Calculated properties

[DFT (r2SCAN)] Zn2Pt3O8 (P2/m): formation energy = -0.89 eV per atom
[a symmetry test for piezoelectricity] α-CsSnBr3: size of the longitudinal piezoelectric coefficient d along c = 0.0 pC/N, largest coupling of a longitudinal thickness vibration = 0.0 %, largest longitudinal piezoelectric strain coefficient = 0.0 pC/N, largest longitudinal piezoelectric stress coefficient = 0.00 C/m², largest longitudinal piezoelectric voltage coefficient = 0 mV m/N, hydrostatic piezoelectric coefficient = 0.0 pC/N
[DFT (r2SCAN)] AcPO4 (P6222): magnetic moment = 0.00 μB per atom
[DFT (r2SCAN)] PtZnGa (F-43m): magnetic moment = 0.00 μB per atom
[DFT (r2SCAN)] cubic LiZnSb: density = 5.05 g/cm³, energy above competing phases = 10 meV/atom, cohesive energy = 2.31 eV/atom; vs measured: LiZnSb (GaGeLi type, P63mc): density = 5.222 g/cm³
[hybrid DFT (HSE06)] GaNbO4 (C2/m): calculated least direct gap = 5.42 eV
[DFT (r2SCAN)] Nb2InC MAX phase (P63/mmc): share of sunlight that a flat surface absorbs = 48 %, plasmonic quality −ε1/ε2 at 633 nm = 0.00, reflectance at 633 nm = 46 %, transmittance of daylight through a film 10 nm thick = 24 %, contrast of the reflectance between polarisations at 633 nm = 4 points, mean ε2 of the transitions between bands from 800 to 2500 nm = 25.0
[DFT (r2SCAN)] Na2ZrF6 (P-31m): formation energy = -3.63 eV per atom
[hybrid DFT (HSE06)] CeTh2O6 (P-3m1): calculated least direct gap = 3.65 eV
[DFT (r2SCAN)] D022 TaAl3: resistivity at 300 K of a square wire 8 nm wide in r2SCAN = 75.7 μΩ cm
[DFT (PBEsol)] rock-salt NbC (Fm-3m): resistivity at 300 K of a square wire 8 nm wide = 22.7 μΩ cm
[DFT (PBEsol)] RbSm2CuSe4 (Cmcm) (remark: 4f moments left out): magnetic moment = 0.00 μB per atom
[hybrid DFT (HSE06)] Be4WO7 (F-43m): calculated band gap = 4.14 eV
[DFT (r2SCAN)] Th2GeAs (R-3m): resistivity at 300 K of a square wire 8 nm wide in r2SCAN = 45.9 μΩ cm
[DFT (r2SCAN)] Sr2Pt2Cd (Immm): phonon-limited resistivity at 300 K = 14.6 μΩ cm
[hybrid DFT (HSE06)] γ-TeO2 (P212121): calculated least direct gap = 4.57 eV, calculated band gap with spin-orbit coupling = 4.11 eV, density = 5.37 g/cm³, energy above competing phases = 6 meV/atom; vs measured: TeO2 (alpha-TeO2 (paratellurite), P41212): smallest direct gap = 3.79 eV (powder, diffuse reflectance spectroscopy); TeO2 (amorphous): optical gap = 3.44 eV; TeO2 (paratellurite, P41212): density = 5.99 g/cm³ (298 K)
[DFT (r2SCAN)] CdSiP2 (I-42d): electronic permittivity by r2SCAN = 9.59
[DFT (r2SCAN)] Tl3TaO4 (P63/m): volume = 24.7 Å³ per atom
[DFT (r2SCAN)] CoS2 (Pa-3): calculated band gap = 0.00 eV; vs measured: band gap = 0 eV (a metal, no gap)
[r2SCAN+rVV10] PtTe2 (P-3m1): formation energy = -0.43 eV per atom; vs measured: formation enthalpy = -81 kJ/mol (powder, 298.15 K, calorimetry)
[DFT (r2SCAN)] Mn3RuN (Pm-3m): magnetic moment = 0.00 μB per atom
[r2SCAN+rVV10] ThSb2N (I4/mmm): magnetic moment = 0.00 μB per atom
[r2SCAN+rVV10] Lu2TaReN6 (Pc): density = 11.44 g/cm³, energy above competing phases = 42 meV/atom, cohesive energy = 6.64 eV/atom
[DFT (r2SCAN)] LiGaSe2 (I4/mcm): electron effective mass = 0.35 electron masses
[a fit to the RPA's screening (on r2SCAN's bands)] CsSbS2 (C2/c): inverse range of the screening = 1.12 Å⁻¹
[PBEsol, Reuss's bound at 300 K] BaAu4Sn12 (Im-3): Reuss bulk modulus at 300 K by PBEsol = 65 GPa
[r2SCAN+rVV10] Tl2CdGeTe4 (I-42m): density-of-states mass of the electrons = 0.61 mₑ, electron mass in the lightest direction = 0.23 mₑ, electron mass in the heaviest direction = 0.24 mₑ, electrons' distance to the next band at their edge = 1.86 eV, density-of-states mass of the holes = 0.58 mₑ, hole mass in the lightest direction = 0.33 mₑ
[DFT (r2SCAN)] PtCd4 (Im-3m): density = 8.87 g/cm³, cohesive energy = 2.26 eV/atom, states at Fermi level = 0.228 per eV per atom
[DFT (r2SCAN)] Cu2CdSiSe4 (I-4): mean mass of the heavier carrier = 1.00 mₑ
[r2SCAN+rVV10] LiSbS2 (Fdd2): formation energy = -0.78 eV per atom
[r2SCAN+D4] AgNO3·H2O (C2): energy above competing phases = 21 meV/atom
[DD-r2SCANH with spin-orbit coupling] BaSb2O6 (P-31m): calculated band gap = 6.47 eV